Computed values

Experiment gives LiTaO3 (trigonal, R3c) a bulk modulus of 126.36 GPa (298 K, Hill average of measured adiabatic single-crystal elastic constants). At the PET-OMAD-S (machine-learned potential) level, ilmenite-type lithium tantalate shows a B0 of 88 GPa.

At the DFT-PBE level, Zn2CdHgS4 (space group P-42m) shows a B0 of 61 GPa.

According to DFT-PBEsol, cubic Ga3BP4 (space group P-43m) has a B0 of 99 GPa.

At the CHGNet 0.3.0 (machine-learned potential) level, orthorhombic RuWO5 (space group Amm2) shows a B0 of 170 GPa.

At the MEAM (force field) level, tetragonal MnCoFe3Ni3 (space group P-4m2) shows a B0 of 176 GPa.

As measured, Sn3N4 (γ, spinel, Fd-3m) has a bulk modulus of 149 GPa (equation of state). At the DFT-r2SCAN level, Sn3N4 (space group I-43d) shows a B0 of 92 GPa.

As measured, CuI (F-43m) has a bulk modulus of 36.6 GPa (powder, high-pressure neutron diffraction). At the GFN1-xTB (tight binding) level, gamma-copper iodide shows a B0 of 53 GPa.

According to PET-OMat-S (machine-learned potential), hexagonal TaNb2V3N6 (space group P-6) has a B0 of 297 GPa.

At the r²SCAN+rVV10 level, orthorhombic CdAlCrS4 (space group Imma) shows a B0 of 92 GPa.

At the MACE-MPA-0 (machine-learned potential) level, In2GeSiO7 (space group Cm) shows a B0 of 129 GPa.

At the DFT-PBE level, cubic CsRbPtCl6 (space group F-43m) shows a B0 of 10 GPa.

At the PET-MAD-S 1.6 (machine-learned potential) level, MgZn3Se4 (space group P-43m) shows a B0 of 57 GPa.

At the PET-OMat-S (machine-learned potential) level, trigonal CoNiCu (space group P3m1) shows a B0 of 177 GPa.

According to PET-MAD-S 1.6 (machine-learned potential), Sc3AlInN5 (space group Cm) has a B0 of 203 GPa.

According to PET-MAD-S 1.6 (machine-learned potential), tetragonal ordered Mg2Si0.5Ge0.5 (space group P4/mmm) has a B0 of 58 GPa.

At the DFT-PBE level, CsLiCl2 (space group P4/nmm) shows a B0 of 18 GPa.

At the DFT-PBEsol level, orthorhombic Zn4Te2SSe (space group Amm2) shows a B0 of 59 GPa.

According to EAM (force field), cubic Co3Au (space group Pm-3m) has a B0 of 174 GPa.

According to DFT-PBEsol, tetragonal ordered Hf0.5Zr0.5N (space group P4/mmm) has a B0 of 277 GPa.

According to PET-OMat-S (machine-learned potential), orthorhombic Co2Cu2Al (space group Imm2) has a B0 of 154 GPa.

According to PET-OMat-S (machine-learned potential), monoclinic GaAl5PSb3As2 (space group Pm) has a B0 of 57 GPa.

According to PET-MAD-S 1.6 (machine-learned potential), trigonal TiWC (space group P3m1) has a B0 of 242 GPa.

According to DFT-PBEsol, tetragonal palladium sulfide (space group P42/mmc) has a B0 of 116 GPa.

At the PET-OMat-S (machine-learned potential) level, SrZrBi2 (space group R-3m) shows a B0 of 46 GPa.

At the PET-MAD-S 1.6+D3(BJ) (machine-learned potential) level, rhombohedral InSbSe3 (space group R3m) shows a B0 of 39 GPa.

According to DFT-PBEsol, triclinic In2AlGa3N6 (space group P1) has a B0 of 172 GPa.

According to SevenNet-l3i5 (machine-learned potential), orthorhombic Li4Fe4PAs3 (space group Amm2) has a B0 of 65 GPa.

According to DFT-PBE, CuZnS2 (space group P3m1) has a B0 of 75 GPa.

At the DFT-PBEsol level, trigonal NbSi3C4 (space group P3m1) shows a B0 of 211 GPa.

According to PET-OMat-S (machine-learned potential), NiCuAl (space group P3m1) has a B0 of 134 GPa.

Measurements on ZrGeO4 (I41/a) find a bulk modulus of 238 GPa (high-pressure angle-dispersive powder X-ray diffraction). According to DFT-PBEsol, orthorhombic zirconium germanate (space group Cmmm) has a B0 of 218 GPa.

At the SevenNet-0+D3(BJ) (machine-learned potential) level, monoclinic Cd3Ga2SnO8 (space group Cm) shows a B0 of 141 GPa.